Calculated properties

We ran DFT (PBE) on Na<sub>4</sub>Au<sub>2</sub>SbAs (Amm2, No. 38) and found that its lattice constant a is 5.947 Å, its lattice constant b is 9.159 Å, its lattice constant c is 7.314 Å, its density is 5.690 g/cm³, its mean distance to the nearest neighbour is 2.830 Å and its shortest distance from Au to its first shell of neighbours is 2.529 Å.
We ran SevenNet-0 (machine-learned potential) on wurtzite InN (P6<sub>3</sub>mc, No. 186) (+2.4% uniaxial strain along [0001]) and found that its volume is 16.3 Å³ per atom. Experiment gives unstrained InN (P63mc) a volume of 15.39 Å³/atom (diffraction).
When SnO<sub>2</sub> (P4<sub>2</sub>/nmc, No. 137) is calculated with DFT (PBE), the density is 7.007 g/cm³, the lattice constant a is 3.598 Å, the lattice constant c is 5.519 Å and the mean distance from the Sn site to its 4 nearest neighbours is 2.050 Å. Experiment gives SnO2 (cassiterite, P42/mnm) a density of 6.99 g/cm³ (pure material).
When MgCdNF (P3m1, No. 156) (at 3 GPa) is calculated with PBE+D3(BJ), the volume is 14.8 Å³ per atom.
When Ge<sub>4</sub>Sn (I-4m2, No. 119) is calculated with r2SCAN meta-GGA, the density of states within about 0.2 eV of the Fermi level is 0.020 states/eV per atom.
When GeTeO4 (Cmmm) (at 15 GPa) is calculated with DFT-LDA, the computed smallest direct gap is 1.701 eV.
We ran DFT-LDA on ScInAlN3 (P3m1) (+1% biaxial strain in the (0001) plane) and found that its computed smallest direct gap is 2.230 eV.
When cubic double perovskite Ba<sub>2</sub>ZnWO<sub>6</sub> is calculated with revPBE, the volume is 14.1 Å³ per atom. Experiment gives Ba2ZnWO6 (Fm-3m) a volume of 13.37 Å³/atom (diffraction).